Relaxed structures from a DFT study of Re on Ti's site in Pb2ZrTiO6 (R3m)

They can include metastable forms and reference structures, such as a clean host or a free molecule. Learned potentials proposed many of the starting structures, and made any amorphous part.

A periodic cell (O36Pb12ReTi5Zr6, charge +3), relaxed in r2SCAN with forces of up to 0.26 eV/Å left:
60
Lattice="5.7339 -6.621 -4.7477 -2.867 8.2762 -4.7477 5.7339 6.621 4.7477" pbc="T T T"
O 4.178 2.42 -7.53
Re 2.869 1.656 -6.321
O 5.729 -1.648 -5.301
O 4.211 0.885 -5.329
O 2.865 3.204 -5.325
O 1.428 5.793 -5.31
O 4.309 5.779 -5.293
O 7.161 5.791 -5.266
Pb 5.838 3.378 -4.788
Zr 5.778 0.035 -3.879
Zr 2.862 4.956 -3.913
Zr 8.608 4.993 -3.857
O 4.254 -0.912 -2.876
O 5.703 1.775 -2.859
O 1.325 4.14 -2.859
O 7.101 4.089 -2.851
O 4.405 4.159 -2.861
O 2.858 6.68 -2.854
O 1.514 9.029 -2.851
O 7.202 -0.922 -2.842
O 8.61 6.777 -2.785
O 4.209 9.041 -2.848
O 7.291 9.03 -2.775
Pb 5.738 -3.036 -2.536
Pb 0.238 6.519 -2.507
Pb 5.515 6.474 -2.517
Pb 2.865 1.624 -2.419
Pb 8.629 1.705 -2.44
Ti 2.853 -1.659 -1.494
Ti 8.623 -1.66 -1.475
Ti 0.006 3.314 -1.495
Ti 5.738 3.287 -1.496
Ti 2.877 8.316 -1.486
O 2.82 0.012 -0.564
O 5.73 4.975 -0.564
O 1.429 7.457 -0.559
O 4.317 7.466 -0.562
O 7.274 7.502 -0.574
O 8.628 -0.003 -0.541
O 1.411 2.449 -0.537
O 10.062 2.449 -0.529
O 4.298 2.477 -0.535
O 7.168 2.48 -0.529
O 2.87 9.945 -0.529
O 4.298 12.429 -0.535
Pb 5.734 0.039 -0.062
Pb 2.88 4.933 -0.047
Pb 8.59 4.878 -0.028
Pb 5.637 9.956 -0.03
Zr 8.587 1.629 0.882
Zr 2.893 1.664 0.89
Zr 5.697 6.595 0.862
O 2.887 3.413 1.887
O 8.576 3.4 1.877
O 4.233 5.758 1.93
O 7.245 5.759 1.889
O 5.76 8.354 1.899
O 4.358 10.674 1.894
Pb 5.753 3.336 2.29
Pb 5.758 6.702 4.453

A periodic cell (O36Pb12ReTi5Zr6, charge +1, atomic moments summing to 1.9 μB), relaxed in r2SCAN with forces of up to 0.25 eV/Å left:
60
Lattice="5.7339 -6.621 -4.7477 -2.867 8.2762 -4.7477 5.7339 6.621 4.7477" pbc="T T T"
O 4.191 2.463 -7.571
Re 2.871 1.644 -6.321
O 5.715 -1.656 -5.294
O 4.291 0.884 -5.288
O 1.433 5.835 -5.299
O 4.315 5.822 -5.285
O 7.178 5.812 -5.303
O 2.866 3.319 -5.22
Pb 5.751 3.32 -4.788
Zr 5.746 0.021 -3.883
Zr 2.866 4.919 -3.912
Zr 8.604 4.967 -3.868
O 4.224 -0.877 -2.87
O 7.215 -0.912 -2.853
O 5.713 1.771 -2.855
O 7.09 4.075 -2.861
O 2.865 6.71 -2.868
O 8.611 6.703 -2.855
O 1.504 9.032 -2.861
O 4.213 9.054 -2.858
O 1.311 4.167 -2.832
O 4.416 4.171 -2.831
O 7.273 9.07 -2.815
Pb 5.767 -3.149 -2.471
Pb 0.165 6.523 -2.481
Pb 5.581 6.484 -2.493
Pb 2.869 1.612 -2.443
Pb 8.633 1.706 -2.436
Ti 2.861 -1.659 -1.508
Ti 8.622 -1.642 -1.495
Ti 0.002 3.305 -1.49
Ti 5.741 3.287 -1.49
Ti 2.872 8.295 -1.504
O 2.824 0.014 -0.573
O 8.627 0.012 -0.559
O 5.738 4.965 -0.552
O 1.441 7.435 -0.556
O 4.303 7.448 -0.565
O 2.86 9.937 -0.567
O 4.297 12.425 -0.561
O 1.419 2.47 -0.547
O 4.3 2.48 -0.543
O 7.179 2.494 -0.539
O 10.044 2.469 -0.539
O 7.192 7.494 -0.537
Pb 5.739 -0.021 -0.042
Pb 8.595 4.916 -0.05
Pb 2.878 4.96 -0.037
Pb 5.725 9.925 -0.034
Zr 8.604 1.639 0.88
Zr 2.876 1.659 0.875
Zr 5.729 6.62 0.852
O 2.88 3.416 1.884
O 8.585 3.418 1.874
O 4.22 5.769 1.896
O 7.247 5.764 1.885
O 5.75 8.373 1.896
O 4.361 10.665 1.887
Pb 5.74 3.316 2.299
Pb 5.752 6.6 4.561

A periodic cell (O36Pb12ReTi5Zr6, charge -1), relaxed in r2SCAN with forces of up to 0.36 eV/Å left:
60
Lattice="5.7339 -6.621 -4.7477 -2.867 8.2762 -4.7477 5.7339 6.621 4.7477" pbc="T T T"
O 4.254 2.496 -7.623
Re 2.874 1.658 -6.333
O 5.654 -1.676 -5.26
O 1.454 5.787 -5.292
O 4.338 5.775 -5.28
O 7.193 5.803 -5.302
O 4.289 0.769 -5.237
O 2.817 3.286 -5.229
Pb 2.885 -1.582 -4.777
Pb 5.727 3.348 -4.782
Zr 5.727 0.018 -3.886
Zr 2.862 4.934 -3.908
Zr 8.604 5 -3.869
O 5.701 1.755 -2.862
O 7.032 4.121 -2.854
O 2.893 6.71 -2.861
O 1.499 8.997 -2.851
O 4.183 9.092 -2.85
O 7.184 -0.961 -2.835
O 4.213 -0.89 -2.823
O 1.298 4.149 -2.822
O 4.361 4.087 -2.845
O 8.597 6.686 -2.771
O 7.214 9.04 -2.796
Pb 5.771 -3.15 -2.477
Pb 2.966 1.673 -2.439
Pb 8.717 1.658 -2.448
Pb 5.66 6.55 -2.412
Pb 0.073 6.648 -2.44
Ti 2.866 -1.666 -1.507
Ti 8.629 -1.648 -1.495
Ti 0.007 3.345 -1.532
Ti 5.779 3.299 -1.505
Ti 2.877 8.289 -1.499
O 2.822 -0.011 -0.556
O 1.413 2.447 -0.557
O 4.304 2.432 -0.587
O 4.29 7.448 -0.552
O 8.565 0.003 -0.541
O 10.07 2.398 -0.541
O 7.179 2.51 -0.541
O 5.644 4.94 -0.527
O 1.451 7.398 -0.548
O 2.815 9.916 -0.529
O 4.354 12.31 -0.514
O 7.174 7.36 -0.398
Pb 0.095 0.244 -0.184
Pb 5.767 -0.002 -0.011
Pb 2.922 5.011 -0.012
Pb 5.734 9.951 -0.041
Zr 2.886 1.666 0.873
Zr 8.622 1.651 0.881
Zr 5.791 6.635 0.857
O 2.926 3.418 1.892
O 8.637 3.39 1.896
O 4.15 5.807 1.89
O 5.678 8.353 1.939
O 4.324 10.663 1.919
O 7.175 5.647 1.98
Pb 5.782 3.338 2.316

A periodic cell (O36Pb12ReTi5Zr6, charge -1, atomic moments summing to 1.9 μB), relaxed in r2SCAN with forces of up to 0.15 eV/Å left:
60
Lattice="5.7339 -6.621 -4.7477 -2.867 8.2762 -4.7477 5.7339 6.621 4.7477" pbc="T T T"
O 4.247 2.43 -7.609
Re 2.866 1.651 -6.347
O 5.74 -1.677 -5.27
O 4.301 0.757 -5.256
O 1.413 5.759 -5.294
O 4.288 5.825 -5.296
O 7.147 5.75 -5.304
O 2.898 3.293 -5.189
Pb 2.874 -1.59 -4.8
Pb 0.012 3.341 -4.803
Pb 5.742 3.345 -4.789
Zr 5.728 0.032 -3.907
Zr 2.872 4.93 -3.925
Zr 8.607 4.988 -3.889
O 7.212 -0.907 -2.85
O 5.662 1.77 -2.862
O 7.091 4.067 -2.864
O 2.819 6.72 -2.884
O 1.516 9.069 -2.852
O 4.205 9.055 -2.865
O 4.254 -0.933 -2.839
O 1.334 4.121 -2.828
O 4.426 4.2 -2.832
O 8.561 6.676 -2.829
O 7.233 9.103 -2.833
Pb 5.777 -3.104 -2.487
Pb 5.657 6.509 -2.458
Pb 0.115 6.595 -2.451
Pb 2.909 1.647 -2.443
Pb 8.667 1.683 -2.443
Ti 2.86 -1.665 -1.52
Ti 8.633 -1.645 -1.516
Ti 0.005 3.327 -1.538
Ti 5.759 3.293 -1.511
Ti 2.883 8.278 -1.522
O 2.875 0.008 -0.563
O 8.615 0.009 -0.56
O 1.391 2.393 -0.564
O 4.275 2.5 -0.564
O 7.16 2.458 -0.553
O 4.278 7.394 -0.564
O 2.887 9.934 -0.552
O 10.043 2.435 -0.548
O 5.758 4.96 -0.537
O 1.431 7.439 -0.548
O 7.156 7.436 -0.48
O 4.309 12.384 -0.538
Pb 0.041 0.183 -0.168
Pb 5.754 -0.011 -0.034
Pb 2.893 5.004 -0.027
Zr 5.761 6.633 0.841
Zr 2.887 1.662 0.862
Zr 8.605 1.657 0.867
O 2.842 3.415 1.87
O 8.536 3.413 1.874
O 4.204 5.758 1.892
O 7.241 5.764 1.933
O 5.674 8.363 1.896
O 4.37 10.699 1.906
Pb 5.779 3.296 2.309

A periodic cell (O36Pb12ReTi5Zr6, charge -3), relaxed in r2SCAN with forces of up to 0.32 eV/Å left:
60
Lattice="5.7339 -6.621 -4.7477 -2.867 8.2762 -4.7477 5.7339 6.621 4.7477" pbc="T T T"
O 4.345 2.32 -7.593
Re 2.869 1.644 -6.342
O 5.917 -1.662 -5.276
O 7.042 5.635 -5.271
O 4.197 5.997 -5.294
O 4.234 0.636 -5.192
O 3.028 3.332 -5.188
O 1.306 5.634 -5.237
Pb 2.889 -1.572 -4.84
Pb 5.718 3.304 -4.827
Pb 0.025 3.377 -4.846
Zr 5.718 0.008 -3.91
Zr 2.873 4.947 -3.935
Zr 8.596 4.994 -3.919
O 7.373 -0.692 -2.878
O -1.241 4.216 -2.875
O 4.309 8.847 -2.882
O 1.632 9.25 -2.872
O 4.356 -1.104 -2.829
O 1.601 -0.754 -2.836
O 5.529 1.745 -2.84
O 1.451 3.928 -2.817
O 7.177 3.905 -2.846
O 4.514 4.318 -2.846
O 8.459 6.626 -2.775
O 2.626 6.71 -2.839
O 7.287 9.206 -2.826
Pb 5.75 -3.266 -2.465
Pb 2.888 1.713 -2.473
Pb 8.612 1.681 -2.461
Pb 0.049 6.601 -2.458
Pb 5.715 6.608 -2.459
Ti -0.004 3.33 -1.557
Ti 2.856 -1.655 -1.536
Ti 8.61 -1.64 -1.547
Ti 5.759 3.322 -1.541
Ti 2.871 8.288 -1.538
O 8.812 0.021 -0.576
O 4.172 2.649 -0.589
O 3.034 0.006 -0.549
O 1.31 2.276 -0.543
O 7.051 2.313 -0.53
O 9.958 2.622 -0.517
O 5.904 4.939 -0.518
O 4.189 7.26 -0.543
O 1.334 7.623 -0.544
O 3.063 9.914 -0.539
O 4.21 12.545 -0.541
O 7.078 7.552 -0.443
Pb 0.013 0.128 -0.16
Pb 5.736 0.019 -0.066
Pb 2.904 4.988 -0.074
Zr 2.862 1.656 0.845
Zr 8.621 1.666 0.848
Zr 5.769 6.657 0.823
O 2.647 3.41 1.89
O 8.404 3.381 1.927
O 4.339 5.531 1.885
O 5.514 8.321 1.963
Pb 5.751 3.38 2.269

A periodic cell (O36Pb12ReTi5Zr6, charge -2, atomic moments summing to 1.1 μB), relaxed in r2SCAN with forces of up to 0.15 eV/Å left:
60
Lattice="5.7339 -6.621 -4.7477 -2.867 8.2762 -4.7477 5.7339 6.621 4.7477" pbc="T T T"
O 4.227 2.458 -7.594
Re 2.862 1.645 -6.338
O 5.658 -1.673 -5.255
O 1.462 5.803 -5.278
O 4.336 5.762 -5.273
O 7.187 5.799 -5.313
O 4.337 0.796 -5.247
O 2.842 3.312 -5.213
Pb 2.907 -1.583 -4.791
Pb -0.011 3.375 -4.787
Pb 5.735 3.351 -4.769
Zr 5.74 0.026 -3.89
Zr 2.857 4.933 -3.913
Zr 8.602 4.991 -3.888
O 7.032 4.143 -2.854
O 2.909 6.709 -2.867
O 4.172 9.113 -2.852
O 7.182 -0.962 -2.833
O 4.214 -0.864 -2.84
O 5.712 1.76 -2.847
O 1.317 4.147 -2.824
O 4.368 4.103 -2.823
O 8.624 6.657 -2.795
O 1.48 8.985 -2.848
O 7.192 9.039 -2.807
Pb 5.75 -3.153 -2.447
Pb 2.97 1.69 -2.419
Pb 8.724 1.67 -2.434
Pb 5.641 6.52 -2.44
Pb 0.079 6.624 -2.421
Ti 2.863 -1.65 -1.523
Ti 8.626 -1.65 -1.509
Ti 0.004 3.338 -1.533
Ti 5.782 3.296 -1.508
Ti 2.879 8.279 -1.515
O 4.304 7.441 -0.554
O 2.81 0.004 -0.549
O 8.544 0.004 -0.541
O 1.421 2.404 -0.531
O 4.302 2.431 -0.542
O 10.067 2.353 -0.517
O 7.189 2.511 -0.531
O 5.656 4.97 -0.525
O 1.459 7.376 -0.529
O 7.192 7.379 -0.452
O 2.809 9.927 -0.526
O 4.351 12.291 -0.515
Pb 0.069 0.24 -0.188
Pb 5.762 0.002 -0.015
Pb 2.914 5.007 -0.017
Zr 5.772 6.632 0.845
Zr 2.882 1.665 0.873
Zr 8.613 1.651 0.875
O 2.909 3.411 1.885
O 8.633 3.408 1.886
O 4.153 5.823 1.89
O 5.694 8.347 1.924
O 4.313 10.638 1.916
O 7.164 5.669 1.952
Pb 5.793 3.329 2.332

A periodic cell (O36Pb12ReTi5Zr6, atomic moments summing to 2.8 μB), relaxed in r2SCAN with forces of up to 0.29 eV/Å left:
60
Lattice="5.7339 -6.621 -4.7477 -2.867 8.2762 -4.7477 5.7339 6.621 4.7477" pbc="T T T"
O 4.234 2.455 -7.61
Re 2.868 1.655 -6.335
O 5.725 -1.669 -5.29
O 1.436 5.823 -5.292
O 4.312 5.819 -5.292
O 7.18 5.816 -5.309
O 4.333 0.81 -5.244
O 2.872 3.325 -5.215
Pb 5.718 3.309 -4.79
Zr 5.724 0.025 -3.894
Zr 2.867 4.929 -3.901
Zr 8.603 4.967 -3.88
O 7.214 -0.931 -2.857
O 5.722 1.769 -2.856
O 7.088 4.079 -2.867
O 2.875 6.716 -2.867
O 8.606 6.695 -2.858
O 1.509 9.028 -2.869
O 4.199 9.069 -2.869
O 4.23 -0.894 -2.845
O 1.313 4.152 -2.837
O 4.415 4.159 -2.839
O 7.224 9.07 -2.846
Pb 5.784 -3.152 -2.466
Pb 2.868 1.609 -2.461
Pb 5.632 6.521 -2.459
Pb 8.631 1.712 -2.442
Pb 0.112 6.573 -2.449
Ti 2.865 -1.669 -1.506
Ti 8.625 -1.632 -1.502
Ti 0.006 3.308 -1.497
Ti 5.738 3.291 -1.497
Ti 2.874 8.291 -1.509
O 2.832 0.014 -0.582
O 8.607 0.017 -0.565
O 1.423 2.465 -0.56
O 4.308 2.471 -0.559
O 7.175 2.496 -0.556
O 10.044 2.461 -0.555
O 1.458 7.426 -0.554
O 4.29 7.451 -0.561
O 2.854 9.938 -0.572
O 5.721 4.957 -0.546
O 7.155 7.427 -0.479
O 4.308 12.404 -0.549
Pb 8.597 5 -0.057
Pb 5.747 -0.014 -0.035
Pb 2.878 4.985 -0.026
Pb 5.756 9.916 -0.043
Zr 5.751 6.628 0.847
Zr 2.878 1.658 0.867
Zr 8.605 1.659 0.877
O 2.885 3.413 1.882
O 8.579 3.426 1.879
O 7.234 5.742 1.916
O 4.204 5.767 1.89
O 5.742 8.373 1.901
O 4.357 10.66 1.885
Pb 5.744 3.323 2.302
Pb 5.75 6.648 4.595

A periodic cell (O36Pb12ReTi5Zr6, charge +2, atomic moments summing to 0.9 μB), relaxed in r2SCAN with forces of up to 0.26 eV/Å left:
60
Lattice="5.7339 -6.621 -4.7477 -2.867 8.2762 -4.7477 5.7339 6.621 4.7477" pbc="T T T"
O 4.182 2.43 -7.543
Re 2.887 1.658 -6.318
O 5.757 -1.674 -5.288
O 4.342 0.891 -5.311
O 2.963 3.271 -5.275
O 1.441 5.817 -5.295
O 4.317 5.805 -5.277
O 7.176 5.804 -5.283
Pb 5.757 3.351 -4.778
Zr 5.741 0.042 -3.871
Zr 2.84 4.92 -3.911
Zr 8.595 4.999 -3.857
O 4.254 -0.898 -2.856
O 2.938 6.69 -2.866
O 4.194 9.082 -2.858
O 7.208 -0.93 -2.848
O 5.757 1.778 -2.836
O 1.34 4.129 -2.833
O 7.126 4.08 -2.845
O 4.436 4.182 -2.845
O 8.663 6.748 -2.824
O 1.491 8.996 -2.835
O 7.282 9.075 -2.8
Pb 5.751 -3.079 -2.511
Pb 5.497 6.457 -2.542
Pb 0.154 6.559 -2.456
Pb 2.784 1.578 -2.434
Pb 8.575 1.752 -2.44
Ti 2.857 -1.661 -1.492
Ti 8.616 -1.651 -1.482
Ti 0.008 3.309 -1.499
Ti 5.732 3.293 -1.482
Ti 2.881 8.302 -1.49
O 2.827 0.009 -0.561
O 5.784 4.989 -0.561
O 4.358 7.485 -0.573
O 7.337 7.5 -0.561
O 4.311 12.401 -0.555
O 8.615 -0.003 -0.534
O 1.416 2.443 -0.538
O 10.066 2.43 -0.545
O 4.318 2.491 -0.512
O 7.193 2.511 -0.535
O 1.485 7.403 -0.547
O 2.896 9.936 -0.543
Pb 5.746 -0.022 -0.047
Pb 2.814 4.945 -0.041
Pb 8.567 4.891 -0.035
Pb 5.624 9.945 -0.041
Zr 8.601 1.64 0.892
Zr 2.901 1.663 0.871
Zr 5.676 6.585 0.866
O 2.868 3.397 1.896
O 8.579 3.422 1.875
O 4.225 5.752 1.921
O 7.267 5.787 1.876
O 5.812 8.356 1.871
O 4.368 10.653 1.883
Pb 5.755 3.308 2.305
Pb 5.697 6.688 4.526

A periodic cell (O36Pb12ReTi5Zr6, charge +3), relaxed in r2SCAN with forces of up to 0.29 eV/Å left:
60
Lattice="5.7339 -6.621 -4.7477 -2.867 8.2762 -4.7477 5.7339 6.621 4.7477" pbc="T T T"
O 4.229 2.353 -7.433
Re 2.886 1.622 -6.273
O 5.827 -1.68 -5.271
O 2.928 3.178 -5.265
O 1.462 5.709 -5.263
O 1.592 0.87 -5.182
O 4.264 0.853 -5.237
O 7.201 5.721 -5.219
O 4.389 5.757 -5.169
Pb 5.85 3.372 -4.772
Zr 2.872 4.921 -3.888
Zr 8.625 5.025 -3.858
Zr 5.758 -0.004 -3.822
O 1.377 3.986 -2.866
O 4.333 -0.996 -2.789
O 7.29 -0.948 -2.811
O 5.84 1.716 -2.768
O 7.198 4 -2.833
O 4.445 4.103 -2.769
O 2.853 6.611 -2.788
O 1.498 8.957 -2.817
O 4.238 8.952 -2.802
O 7.301 8.98 -2.66
Pb 5.513 -3.15 -2.576
O 0.178 1.542 -2.612
O 8.63 6.682 -2.627
Pb 2.677 1.66 -2.464
Pb 8.472 1.836 -2.535
Pb 5.49 6.502 -2.529
Pb 0.245 6.654 -2.445
Ti 8.55 -1.694 -1.461
Ti 2.829 -1.644 -1.487
Ti -0.021 3.328 -1.51
Ti 5.697 3.265 -1.458
Ti 2.892 8.305 -1.447
O 8.754 -0.068 -0.467
O 2.933 -0.031 -0.511
O 7.27 2.491 -0.495
O 1.556 2.555 -0.493
O 5.874 4.939 -0.515
O 1.447 7.429 -0.499
O 4.332 7.411 -0.511
O 2.882 9.88 -0.469
O 4.427 12.299 -0.452
O 4.428 2.437 -0.393
O 10.184 2.391 -0.419
Pb 5.616 0.011 -0.071
Pb 8.483 4.842 -0.055
Pb 2.725 4.873 -0.067
Pb 5.656 10.127 -0.146
Zr 5.684 6.583 0.838
Zr 2.817 1.628 0.898
Zr 8.546 1.588 0.875
O 8.743 3.313 1.938
O 7.31 5.67 1.92
O 4.389 10.563 1.929
O 3.011 3.358 1.963
O 4.394 5.674 2.059
Pb 5.536 3.362 2.242
Pb 5.496 6.738 4.213

A periodic cell (O36Pb12ReTi5Zr6, charge +2, atomic moments summing to 0.9 μB), relaxed in r2SCAN with forces of up to 0.41 eV/Å left:
60
Lattice="5.7339 -6.621 -4.7477 -2.867 8.2762 -4.7477 5.7339 6.621 4.7477" pbc="T T T"
O 4.187 2.377 -7.567
Re 2.845 1.614 -6.327
O 5.569 -1.684 -5.266
O 4.135 0.876 -5.274
O 2.837 3.267 -5.301
O 4.255 5.808 -5.276
O 7.079 5.7 -5.244
O 1.343 5.787 -5.218
Pb 3.035 -1.803 -4.897
Pb 5.846 3.348 -4.835
Zr 5.814 -0.04 -3.9
Zr 2.877 4.871 -3.937
Zr 8.6 4.999 -3.884
O 4.123 -0.843 -2.873
O 4.403 4.129 -2.864
O 2.811 6.624 -2.858
O 7.159 -0.968 -2.816
O 5.561 1.695 -2.834
O 7.096 3.97 -2.838
O 1.285 4.087 -2.81
O 1.474 8.943 -2.842
O 4.221 8.971 -2.833
O 8.518 6.656 -2.726
O 7.26 9.006 -2.726
Pb 6.013 -3.247 -2.58
Pb 0.299 6.607 -2.595
Pb 3.086 1.547 -2.526
Pb 8.756 1.76 -2.52
Pb 5.559 6.469 -2.494
Ti 2.924 -1.721 -1.544
Ti 8.658 -1.653 -1.496
Ti 5.781 3.249 -1.506
Ti 0.034 3.305 -1.511
Ti 2.881 8.302 -1.504
O 2.735 -0.016 -0.569
O 4.211 2.497 -0.557
O 1.374 7.422 -0.558
O 8.547 -0.045 -0.515
O 7.076 2.418 -0.463
O 9.909 2.541 -0.525
O 5.645 4.916 -0.541
O 4.238 7.371 -0.534
O 7.146 7.502 -0.476
O 2.844 9.872 -0.517
O 4.268 12.384 -0.526
Pb 0.282 0.044 -0.438
O 1.265 2.41 -0.433
Pb 5.897 -0.094 -0.112
Pb 3.029 4.916 -0.105
Pb 5.693 9.945 -0.056
Zr 5.76 6.606 0.832
Zr 2.934 1.62 0.859
Zr 8.63 1.587 0.859
O 2.739 3.339 1.921
O 8.493 3.369 1.901
O 4.191 5.659 1.895
O 4.301 10.601 1.874
O 7.08 5.678 2.018
O 5.592 8.283 1.998
Pb 5.895 3.407 2.23

A periodic cell (O78Pb26ReTi12Zr13, charge +3), relaxed in r2SCAN:
130
Lattice="11.4679 -3.3105 4.7477 8.6009 1.6552 -9.4954 2.867 8.2762 9.4954" pbc="T T T"
O 9.911 2.409 -7.576
Re 8.605 1.65 -6.352
O 7.264 0.881 -5.36
O 9.953 0.884 -5.364
O 8.607 3.206 -5.368
O 12.892 0.824 -5.336
O 15.783 0.815 -5.314
Pb 11.557 3.356 -4.773
Zr 11.516 -0.02 -3.872
Zr 17.193 0.002 -3.882
Zr 8.606 5.001 -3.864
O 12.987 -0.905 -2.872
O 15.687 -0.876 -2.884
O 11.475 1.745 -2.888
O 17.2 1.744 -2.88
O 5.734 1.754 -2.899
O 7.083 4.09 -2.89
O 10.121 4.079 -2.895
O 12.828 4.086 -2.88
O 18.763 -0.898 -2.818
Pb 11.475 6.619 -2.45
Pb 8.606 1.653 -2.44
Pb 14.335 1.668 -2.441
Ti 14.347 -1.649 -1.499
Ti 5.741 3.291 -1.52
Ti 11.457 3.304 -1.512
Ti 17.199 3.301 -1.497
O 2.813 -0.002 -0.563
O 8.606 0.012 -0.588
O 14.353 -0.005 -0.567
O 4.283 2.472 -0.576
O 7.161 2.471 -0.581
O 10.029 2.483 -0.574
O 12.896 2.479 -0.575
O 15.778 2.468 -0.567
O 18.649 2.454 -0.586
O 11.463 4.973 -0.569
O 17.219 4.961 -0.575
O 10.057 7.48 -0.565
O 12.884 7.474 -0.56
Pb 5.756 -0.002 -0.053
Pb 8.602 4.95 -0.053
Pb 11.455 0.008 -0.045
Pb 17.119 0.05 -0.031
Pb 14.33 4.97 -0.047
Zr 2.889 1.651 0.859
Zr 8.597 1.656 0.877
Zr 14.312 1.67 0.879
Zr 11.463 6.61 0.856
O 11.467 -1.582 1.894
O 4.387 0.78 1.874
O 7.079 0.755 1.871
O 10.109 0.759 1.876
O 12.814 0.767 1.885
O 15.848 0.781 1.861
O 2.873 3.393 1.862
O 8.585 3.418 1.872
O 14.343 3.427 1.872
O 20.09 3.406 1.88
O 9.954 5.741 1.867
O 12.973 5.74 1.863
O 18.742 5.748 1.881
O 7.267 5.799 1.868
O 15.663 5.807 1.864
O 11.469 8.413 1.94
Pb 8.373 8.13 2.211
Pb 14.575 8.149 2.215
Pb 8.619 -1.648 2.295
Pb 14.337 -1.642 2.291
Pb 5.736 3.294 2.308
Pb 11.462 3.322 2.288
Pb 17.207 3.29 2.303
Ti 5.748 0.002 3.246
Ti 11.467 0.006 3.238
Ti 8.601 4.961 3.242
Ti 14.327 4.966 3.238
Ti 20.076 4.969 3.252
O 10.055 -0.875 4.181
O 12.874 -0.871 4.186
O 5.735 1.65 4.181
O 11.465 1.648 4.179
O 17.199 1.647 4.161
O 4.293 4.119 4.181
O 10.032 4.147 4.179
O 18.643 4.143 4.18
O 7.157 4.151 4.17
O 12.894 4.15 4.176
O 15.772 4.156 4.167
O 8.611 6.642 4.156
O 14.317 6.643 4.152
O 20.106 6.619 4.188
Pb 8.597 1.649 4.707
Pb 14.328 1.63 4.695
Pb 5.704 6.608 4.709
Pb 11.471 6.556 4.712
Pb 17.231 6.595 4.694
Zr 5.76 3.321 5.634
Zr 11.467 3.324 5.604
Zr 17.164 3.282 5.593
Zr 8.56 8.258 5.626
O 7.28 2.437 6.623
O 9.989 2.38 6.621
O 12.944 2.373 6.617
O 15.658 2.428 6.618
O 17.268 5.044 6.612
O 5.727 5.071 6.63
O 11.469 5.07 6.608
O 4.365 7.402 6.637
O 7.077 7.41 6.632
O 10.12 7.409 6.592
O 12.817 7.411 6.588
Pb 11.47 0.243 6.972
Pb 14.338 4.977 7.048
Pb 8.602 4.981 7.057
Ti 14.342 1.64 7.989
Ti 5.728 6.616 8
Ti 11.472 6.642 7.972
O 12.89 0.795 8.903
O 14.32 3.298 8.911
O 7.162 5.797 8.928
O 10.035 5.81 8.912
O 12.907 5.803 8.9
O 15.784 5.774 8.907
O 18.664 5.794 8.903
Pb 11.498 3.333 9.452
Zr 8.643 4.943 10.347
Zr 14.339 4.968 10.338
O 12.836 4.102 11.383
O 8.547 6.703 11.368
Pb 14.359 5.014 13.924
